Computed values

| Crystal | Space group | System | Functional | Result | experiment |
|---|---|---|---|---|---|
| P2Se5 | P-1 | no spin | r2SCAN+rVV10 | cell volume per atom 27 Å³ per atom | P2Se5 (P21/c): volume = 26.97 Å³/atom (295 K, diffraction) |
| FeTa2Te6 (iron tantalum telluride) | C2/m, no. 12 | - | r2SCAN+rVV10 | formation energy from the elements -0.3 eV atom⁻¹ | - |
| Co3Ni2Pd2Cu5 | P4/nmm | - | r2SCAN meta-GGA | cell volume per atom 12 Å³ per atom | - |
| Cu2FeGa3O8 | C2/m | - | r2SCAN+U | density 5.97 g/cm3 | - |